- GaMgPd [I4mm, No. 107]: PBEsol C13 70.09 GPa, C33 109.5 GPa, C44 71.86 GPa, Poisson's ratio (Voigt–Reuss–Hill average) 0.307
- ZnTiGa2 [P4/mmm], on the lattice of MgTiGa2: WC C13 42.27 GPa, C33 163.7 GPa, C44 49.33 GPa, Poisson's ratio (Voigt–Reuss–Hill average) 0.210, polycrystalline longitudinal sound velocity 4.705 km/s, polycrystalline shear wave velocity 2.852 km/s
- CdHgSe2 [P4/mmm, No. 123], lattice fixed to that of CdHgS2: r2SCAN C13 78.61 GPa, C33 198.3 GPa, C44 24.98 GPa, Poisson's ratio (Voigt–Reuss–Hill average) 0.362, polycrystalline longitudinal sound velocity 4.218 km/s, polycrystalline shear wave velocity 1.960 km/s
- TiTaNiGa5 [P4/mmm], on the lattice of TiTaNiAl5: PBEsol C13 81.00 GPa, C33 213.9 GPa, C44 59.14 GPa, maximum spin magnetic moment on a single atom 0.355 μ_B, Poisson's ratio (Voigt–Reuss–Hill average) 0.286, polycrystalline longitudinal sound velocity 4.918 km/s
- Mn4FePtCo4 [P4mm]: r2SCAN C13 143.9 GPa, C33 240.2 GPa, C44 135.7 GPa, maximum spin magnetic moment on a single atom 3.300 μ_B, Poisson's ratio (Voigt–Reuss–Hill average) 0.272, polycrystalline longitudinal sound velocity 5.620 km/s
- W2FePt9 [P4/mmm]: PBEsol C13 237.4 GPa, C33 368.4 GPa, C44 132.0 GPa, maximum spin magnetic moment on a single atom 3.205 μ_B, Poisson's ratio (Voigt–Reuss–Hill average) 0.338, polycrystalline longitudinal sound velocity 4.557 km/s
- F2HTl [P63/mmc, No. 194]: PBEsol C13 22.71 GPa, C33 37.82 GPa, C44 2.26 GPa, Poisson's ratio (Voigt–Reuss–Hill average) 0.434, polycrystalline longitudinal sound velocity 2.343 km/s
- GdPdSn [P-62m, No. 189]: HSE06 C13 77.34 GPa, C33 136.9 GPa, C44 58.89 GPa, maximum spin magnetic moment on a single atom 7.132 μ_B, Poisson's ratio (Voigt–Reuss–Hill average) 0.286, polycrystalline longitudinal sound velocity 4.137 km/s
- AlB2-type B2W: optB88-vdW C13 236.4 GPa, C33 390.9 GPa, C44 116.4 GPa, Poisson's ratio (Voigt–Reuss–Hill average) 0.296, polycrystalline longitudinal sound velocity 6.344 km/s, polycrystalline shear wave velocity 3.414 km/s
- AlCr6Si [P4/mmm, No. 123]: r2SCAN (remark: doubtful) C13 62.68 GPa, C33 249.9 GPa, C44 106.1 GPa, maximum spin magnetic moment on a single atom 2.436 μ_B, Poisson's ratio (Voigt–Reuss–Hill average) 0.189, polycrystalline longitudinal sound velocity 6.401 km/s
- AlInNa2Se4 [I-4, No. 82]: AM05 C13 23.74 GPa, C33 21.94 GPa, C44 15.63 GPa, Poisson's ratio (Voigt–Reuss–Hill average) 0.338, polycrystalline longitudinal sound velocity 3.218 km/s, polycrystalline shear wave velocity 1.592 km/s
- BaCdO2 [P4/mmm]: LDA C13 61.12 GPa, C33 193.1 GPa, C44 42.23 GPa, Poisson's ratio (Voigt–Reuss–Hill average) 0.320, polycrystalline longitudinal sound velocity 4.758 km/s, polycrystalline shear wave velocity 2.446 km/s
- IO6PbSc [P312, No. 149]: PBEsol C13 55.63 GPa, C33 96.75 GPa, C44 37.80 GPa, Poisson's ratio (Voigt–Reuss–Hill average) 0.322, polycrystalline longitudinal sound velocity 4.859 km/s, polycrystalline shear wave velocity 2.488 km/s
- AlAuCu2 [P4/mmm, No. 123]: PBEsol C13 134.3 GPa, C33 190.8 GPa, C44 74.25 GPa, Poisson's ratio (Voigt–Reuss–Hill average) 0.356, polycrystalline longitudinal sound velocity 4.538 km/s, polycrystalline shear wave velocity 2.146 km/s
- Br6InPbSc [P312, No. 149]: r2SCAN C13 11.11 GPa, C33 14.46 GPa, C44 6.07 GPa, Poisson's ratio (Voigt–Reuss–Hill average) 0.369, polycrystalline longitudinal sound velocity 2.254 km/s, polycrystalline shear wave velocity 1.027 km/s
- Fe6GaGe2 [P-62m, No. 189]: PBEsol C13 148.8 GPa, C33 170.5 GPa, C44 40.39 GPa, maximum spin magnetic moment on a single atom 2.208 μ_B, Poisson's ratio (Voigt–Reuss–Hill average) 0.389, polycrystalline longitudinal sound velocity 5.113 km/s
- BaMnAl6 [P4/mmm]: LDA C13 53.50 GPa, C33 120.0 GPa, C44 35.21 GPa, maximum spin magnetic moment on a single atom 2.239 μ_B, MAE (positive for easy axis) -0.029 meV per atom, MAE per unit volume (positive for easy-axis anisotropy) -0.235 MJ/m³
- BaMgSbH [P4/nmm]: r2SCAN C13 23.83 GPa, C33 31.11 GPa, C44 29.77 GPa, Poisson's ratio (Voigt–Reuss–Hill average) 0.216, polycrystalline longitudinal sound velocity 3.718 km/s, polycrystalline shear wave velocity 2.237 km/s
- TaAg3 [I4/mmm], on the lattice of TaPd3: PBEsol C13 236.4 GPa, C33 300.9 GPa, C44 106.0 GPa, Poisson's ratio (Voigt–Reuss–Hill average) 0.409
- La2O6PbSr [R-3, No. 148]: PBEsol C13 35.11 GPa, C33 112.0 GPa, C44 32.37 GPa, Poisson's ratio (Voigt–Reuss–Hill average) 0.283, polycrystalline longitudinal sound velocity 4.557 km/s, polycrystalline shear wave velocity 2.506 km/s
- MnPd6Ta [P4/mmm, No. 123]: r2SCAN C13 144.6 GPa, C33 260.9 GPa, C44 107.8 GPa, maximum spin magnetic moment on a single atom 4.370 μ_B, m_L (most magnetic element) 0.010 μ_B, Poisson's ratio (Voigt–Reuss–Hill average) 0.299
- CsScTe2 [P63/mmc, No. 194], lattice fixed to that of RbScTe2: PBEsol C13 31.39 GPa, C33 76.19 GPa, C44 29.41 GPa, Poisson's ratio (Voigt–Reuss–Hill average) 0.284, polycrystalline longitudinal sound velocity 3.528 km/s, polycrystalline shear wave velocity 1.939 km/s
- RbMgP [P4/nmm]: PBEsol C13 15.92 GPa, C33 35.56 GPa, C44 13.79 GPa, Poisson's ratio (Voigt–Reuss–Hill average) 0.217, polycrystalline longitudinal sound velocity 4.270 km/s, polycrystalline shear wave velocity 2.567 km/s
- Yb2O2S [P-3m1], at 3 GPa: PBEsol C13 97.41 GPa, C33 246.8 GPa, C44 98.29 GPa, Poisson's ratio (Voigt–Reuss–Hill average) 0.275, polycrystalline longitudinal sound velocity 5.327 km/s, polycrystalline shear wave velocity 2.968 km/s
- AuBGeS4 [I-4, No. 82]: r2SCAN C13 58.65 GPa, C33 95.78 GPa, C44 4.20 GPa, Poisson's ratio (Voigt–Reuss–Hill average) 0.409, polycrystalline longitudinal sound velocity 4.033 km/s, polycrystalline shear wave velocity 1.585 km/s
- NaRhSe2 [R-3m]: PBEsol C13 37.12 GPa, C33 62.54 GPa, C44 22.71 GPa, Poisson's ratio (Voigt–Reuss–Hill average) 0.292, polycrystalline longitudinal sound velocity 4.040 km/s, polycrystalline shear wave velocity 2.188 km/s
- MoAgCl6 [R-3]: PBEsol C13 16.56 GPa, C33 50.09 GPa, C44 10.51 GPa, maximum spin magnetic moment on a single atom 0.743 μ_B, Poisson's ratio (Voigt–Reuss–Hill average) 0.299, polycrystalline longitudinal sound velocity 3.220 km/s
- MnCoGe [P-62m]: r2SCAN (remark: doubtful: it relaxed to a cell whose proportions differ from the given one's by over 8%) C13 120.3 GPa, C33 151.7 GPa, C44 80.12 GPa, maximum spin magnetic moment on a single atom 3.647 μ_B, Poisson's ratio (Voigt–Reuss–Hill average) 0.319, polycrystalline longitudinal sound velocity 5.250 km/s [measured: MnCoGe (hexagonal Ni2In-type, P63/mmc): ordered moment = 2.4 μB (for Mn, NMR)]
- FNiO3Sr2 [P4/nmm, No. 129]: PBEsol C13 72.15 GPa, C33 178.2 GPa, C44 43.08 GPa, maximum spin magnetic moment on a single atom 0.639 μ_B, Poisson's ratio (Voigt–Reuss–Hill average) 0.295, polycrystalline longitudinal sound velocity 5.830 km/s
- Ba5Bi2OS [P4/mmm, No. 123]: PBEsol C13 20.56 GPa, C33 70.51 GPa, C44 17.46 GPa, Poisson's ratio (Voigt–Reuss–Hill average) 0.259, polycrystalline longitudinal sound velocity 3.318 km/s, polycrystalline shear wave velocity 1.892 km/s
- Cu3V [P63/mmc, No. 194]: r2SCAN (remark: not the ground state) C13 72.51 GPa, C33 238.6 GPa, C44 46.14 GPa, maximum spin magnetic moment on a single atom 2.066 μ_B, Poisson's ratio (Voigt–Reuss–Hill average) 0.337, polycrystalline longitudinal sound velocity 4.993 km/s
- alpha-Pt2Si: PBEsol C13 192.3 GPa, C33 260.1 GPa, C44 65.06 GPa, Poisson's ratio (Voigt–Reuss–Hill average) 0.363, polycrystalline longitudinal sound velocity 4.623 km/s, polycrystalline shear wave velocity 2.142 km/s